{"compound": "wurtzite CdS", "system": "+2% uniaxial strain along [11-20], other dimensions held", "method": "PBEsol", "E_strain [meV atom⁻¹]": 2.135, "tension-positive uniaxial stress [GPa]": 1.683}
{"compound": "CaWSe4", "space_group": "#88", "method": "HLE17", "directionally averaged hole effective mass (harmonic mean) [m_e]": 1.238}
{"compound": "LiAgB2Te4", "space_group": "I-4", "method": "PBEsol", "cell volume per atom [A^3/atom]": 23.1}
{"compound": "GaP", "method": "OFR2", "cell volume per atom [A^3/atom]": 20.0, "measured": "volume 20.24 Å³/atom (diffraction)"}
{"compound": "V2Pd8NiRu", "space_group": "C2/m", "system": "+1.6% uniaxial strain along [010]", "method": "HISS", "mean density of states in a window of roughly ±0.4 eV centred on EF [states/eV per atom]": 0.617}
{"compound": "SnTi2Se6", "space_group": "#12", "method": "rVV10", "cell volume per atom [A^3/atom]": 24.8}
{"compound": "GeS2", "space_group": "#137", "method": "DD-RSH-CAM", "calculated Eg [eV]": 2.76, "measured": "GeS2 (amorphous, glass): optical gap 3.2 eV (approximate)"}
{"compound": "VPd", "space_group": "P4/nmm", "method": "PBEsol", "lowest q = 0 optical phonon frequency ν_opt (minus sign if imaginary) [cm-1]": 132.2}
{"compound": "Rb3CO3F", "space_group": "#176", "method": "HSE06", "formation energy per atom [eV atom⁻¹]": -2.00}
{"compound": "CuTi2As3", "space_group": "#115", "method": "OFR2", "mean density of states in a window of roughly ±0.2 eV centred on EF [states/eV per atom]": 0.530}
{"compound": "Sr2BiH2", "space_group": "#139", "method": "PBEsol", "formation energy per atom [eV atom⁻¹]": -0.73}
{"compound": "MgCuP", "space_group": "#129", "method": "r²SCAN", "highest phonon frequency at q = 0 for the cell used in the calculation [cm-1]": 343.9}
{"compound": "K2HOCl", "space_group": "P21/m", "system": "+2% uniaxial strain along [001]", "method": "PBEsol", "remark": "without LO-TO splitting", "highest optical phonon frequency at Γ [cm-1]": 3644}
{"compound": "WAs2", "space_group": "#187", "method": "HSE06", "lowest q = 0 optical phonon frequency ν_opt (minus sign if imaginary) [cm-1]": 190.9}
{"compound": "ordered Mg0.5Hg0.5SnAs0.5P1.5", "space_group": "#1", "method": "r²SCAN", "electron effective mass [m_e]": 0.07}
{"compound": "magnesiocoulsonite (MgV2O4)", "system": "+3% biaxial strain in the (001) plane, other dimensions held", "method": "MACE-MPA-0 (machine-learned potential)", "remark": "not the ground state", "lowest q = 0 optical phonon frequency ν_opt (minus sign if imaginary) [cm-1]": 59.40}